* SnGeSi$_{2}$O$_{8}$ (Immm), at 12 GPa: rigid-ion Morse (force field) volume per atom 9.1 Å3/atom
* Ruddlesden-Popper ZrSr$_{2}$O$_{4}$, -0.5% uniaxial strain along [110]: PBEsol volume per atom 15.2 Å3/atom
* MoCrMg$_{2}$O$_{8}$ (Amm2): CHGNet 0.3.0 (machine-learned potential) volume per atom 13.4 Å3/atom
* Ni$_{3}$CoSi$_{4}$ (Pm), -1.5% biaxial strain in the (010) plane: CHGNet 0.3.0 (machine-learned potential) (remark: doubtful: it relaxed to a cell whose proportions differ from the given one's by over 8%) volume per atom 11.9 Å3/atom
* TiO$_{2}$ (P6$_{4}$22): PBEsol volume per atom 19.7 Å3/atom [measured: TiO2 (P42/mnm): volume = 10.40 Å³/atom (diffraction)]
* cubic WNa$_{2}$O$_{4}$, +1.6% biaxial strain in the (001) plane: MACE-MPA-0 (machine-learned potential) volume per atom 14.6 Å3/atom [measured: unstrained WNa2O4 (Fd-3m): volume = 13.59 Å³/atom (298 K, diffraction)]
* Co2Si (P63/mmc): PBEsol volume per atom 10.4 Å3/atom [measured: Co2Si (Pnma): volume = 10.89 Å³/atom (diffraction)]
* Co2PCl (P-4m2): PET-OMat-S (machine-learned potential) volume per atom 14.7 Å3/atom
* In$_{9}$Ni$_{4}$Eu$_{4}$Dy$_{7}$ (Cmmm): PBE+U volume per atom 24.9 Å3/atom
* In2Ge2O7 (Fd-3m), at 2 GPa: r2SCAN+D3(BJ) volume per atom 10.4 Å3/atom [measured: In2Ge2O7 (C2/m) at ambient pressure: volume = 12.54 Å³/atom (diffraction)]
* NaCO₂ (P2₁/c): PBEsol volume per atom 11.9 Å3/atom [measured: volume = 11.71 Å³/atom (140 K, diffraction)]
* CrFeLuO$_{4}$ (R3m): CHGNet 0.3.0 (machine-learned potential) volume per atom 12.7 Å3/atom
* ZnCd$_{2}$Mg$_{3}$Se$_{6}$ (P1), P1 order with 50% unlike pairs: SevenNet-0+D3(BJ) (machine-learned potential) volume per atom 26.3 Å3/atom
* AlBNAs (Pmm2): PET-OMat-S (machine-learned potential) volume per atom 12.5 Å3/atom
* Al$_{4}$Co$_{2}$MoW (Pmm2), -1% biaxial strain in the (001) plane: PET-OMat-S (machine-learned potential) (remark: not the ground state) volume per atom 13.8 Å3/atom
* Sn$_{2}$ZrHfO$_{8}$ (P-4m2): MACE-MPA-0 (machine-learned potential) volume per atom 14.4 Å3/atom